Computed values

At the rev-vdW-DF2 level, MoTaTe4 [P-6m2] (under biaxial strain of +1% in the (0001) plane) shows a unit-cell parameter a of 3.642 angstrom, a unit-cell parameter c of 13.79 angstrom, a ρ of 8.252 g/cc, an avg. NN distance rNN of 2.774 angstrom, a shortest Te–X distance (X in the first shell) of 2.751 angstrom and a distance from tellurium to the furthest atom in its first coordination sphere of 2.797 angstrom.

According to DFT-PBE, InAlO3 [Imma] (under biaxial strain of +1% in the (010) plane) has a distance from oxygen to the furthest atom in its first coordination sphere of 2.080 angstrom and a lattice strain perpendicular to the (010) planes of -0.763 %.

According to r2SCAN+rVV10, InTe [P6_3/mmc] ((0001) biaxial strain, ε∥ = -3.6%, ε⊥ = 0) has a computed electronic band gap of 0.53 eV. When InTe (P63/mmc) is measured, the band gap is 1.8 eV (film, 2 layers, scanning tunnelling spectroscopy).

At the rSCAN level, KNbSe3 [R3m] shows a harmonic mean of the directional hole effective masses of 0.510 m_0.